Simulation summary

Within PBE, AlMn [No. 221] (remark: not the ground state) is found to have a theoretical density of 5.142 g cm⁻³, an average nearest-neighbor distance of 2.580 angstrom, a length of lattice vector a of 2.980 angstrom and a ⟨d⟩ from the Al site to its 8 NNs of 2.580 angstrom. Experimentally, it has a = 2.98 Å (CsCl type). Experimentally, AlMn (τ (L1_0), P4/mmm) has a density of 5.2 g/cm³.
Within MACE-MPA-0 (machine-learned potential), CGePb2 [No. 115] is found to have a volume per atom of 25.0 Å3/atom.
C4DyLaNi2 [No. 38] was studied in SevenNet-l3i5 (machine-learned potential), where its bulk modulus B_0 equals 146 GPa.
Within GLLB-SC, a sheet of Bi2OTe2 is found to have a computed E_g^dir of 1.758 eV.
Within r2SCAN, AgCoNbRh [No. 47] ((001) in-plane biaxial strain of +2%) is found to have a volume per atom of 14.7 Å3/atom.
AlAs2Ga [No. 1] was studied in PBEsol, where its ΔH_f equals -0.36 eV atom⁻¹.
Within PET-OMat-S (machine-learned potential), BaO2Sr [No. 166] ((11-20) in-plane biaxial strain of -2.4%) is found to have an energy relative to the unstrained structure of 11.04 meV/atom and a mean biaxial stress (tension positive) of -3.807 GPa.
CoIrSi2 [No. 31] was studied in MACE-MPA-0 (machine-learned potential) (remark: doubtful: it relaxed to a cell whose proportions differ from the given one's by over 8%; without LO-TO splitting), where its ω_max(Γ) equals 458 cm⁻¹.
A 2D sheet of GeSe was studied in MS2, where its E_vac − E_VBM equals 4.49 eV.
Within PET-MAD-S 1.6 (machine-learned potential), LiCuIn2 [F-43m] is found to have a lowest zone-center optical phonon frequency (negative if imaginary) of 30.38 cm⁻¹.
Within r2SCAN, PbSi3Sn6 [No. 8] (-4.5% uniaxial strain parallel to [100]) is found to have a length of lattice vector a of 21.83 angstrom, a b lattice parameter of 4.445 angstrom, a cell parameter along the c axis of 6.372 angstrom, a theoretical density of 5.577 g cm⁻³, an average nearest-neighbor distance of 2.569 angstrom and a shortest bond length from Pb to its first coordination sphere of 2.692 angstrom.
HfO8Sn3 [No. 47] (+1.5% shear deformation between [100] and [001]) was studied in PBE, where its computed E_g^dir equals 1.341 eV.
AlGa2InSb4 [No. 8] was studied in PET-OMat-S (machine-learned potential), where its ΔH_f equals -0.12 eV atom⁻¹.
Within PET-OMat-S (machine-learned potential), CNbSiV [No. 160] is found to have a volume per atom of 13.0 Å3/atom.
Cu2SSe [R3m] was studied in PBE, where its density of states within about 0.2 eV of the Fermi energy equals 0.802 states/eV per atom and its ⟨v_F⟩ equals 4.760 10⁵ m/s.
InAlAsP [Pmn21] (on the lattice of InGaAsP) was studied in PET-OMat-S (machine-learned potential), where its modulus of rigidity (Hill average) equals 34.96 GPa and its aggregate Young's modulus Y (VRH) equals 87.95 GPa.
Within CHGNet 0.3.0+D3(BJ) (machine-learned potential), CdI2-type I2Mg ((0001) in-plane biaxial strain of -1.2%) (remark: without LO-TO splitting) is found to have an ω_max(Γ) of 210 cm⁻¹.
Within r2SCAN, Ba2O3Zn [No. 15] is found to have a computed bandgap energy of 3.54 eV.
Within r2SCAN, 1T-PtS2 is found to have a computed bandgap energy of 0.41 eV. Experimentally, it has a band gap of 0.95 eV (layer-type structure).
CsCl-type AlSc ((001) in-plane biaxial strain of +2.4%) was studied in PBEsol, where its density of states within about 0.2 eV of the Fermi energy equals 0.423 states/eV per atom, its ⟨v_F⟩ equals 4.442 10⁵ m/s, its energy relative to the unstrained structure equals 4.449 meV/atom and its mean biaxial stress (tension positive) equals 1.686 GPa.
Fe3O13Ta4 [No. 8] was studied in r2SCAN, where its net magnetic moment μ equals 0.20 μB per atom.
N5NbZr4 [No. 166] was studied in LDA, where its density of states within about 0.2 eV of the Fermi energy equals 0.378 states/eV per atom.
ErNi6Sn6 [P6/mmm] was studied in PBE, where its volume per atom equals 16.9 Å3/atom.
Within LDA, a 2D sheet of SSeW (uniaxial strain of +3% in the sheet plane, transverse to the shortest primitive vector) is found to have a m_e* of 0.35 m₀.
Within HSE06, Ge7Si [No. 156] is found to have a computed bandgap energy of 0.54 eV.
Within PBEsol, ErNi4Re [No. 216] (remark: doubtful) is found to have a density of states within about 0.2 eV of the Fermi energy of 2.380 states/eV per atom, a spin polarisation in the vicinity of the Fermi level of -31.79 % and a largest local spin magnetic moment μ_spin of 2.645 Bohr magnetons.
Si8TaW2Zr [No. 21] was studied in PET-OMat-S (machine-learned potential), where its bulk modulus B_0 equals 178 GPa.
GeSiN2O [Cc] was studied in PBEsol, where its lowest zone-center optical phonon frequency (negative if imaginary) equals 163.7 cm⁻¹.
Within PBE, SnSi4C5 [R3m] is found to have a m_h* (harmonic average over directions) of 0.610 m₀.
Within r2SCAN, CoRu [No. 156] is found to have a net magnetic moment μ of 0.85 μB per atom.
O4SiTi [No. 3] (ε = +3% along [001], all other strain components zero) was studied in r2SCAN+D3(BJ), where its computed E_g^dir equals 4.514 eV.
WZ InP was studied in PBEsol, where its computed bandgap energy equals 0.66 eV. Experimentally, InP (P63mc) has a band gap of 1.42 eV (nanostructure, 300 K, photoluminescence).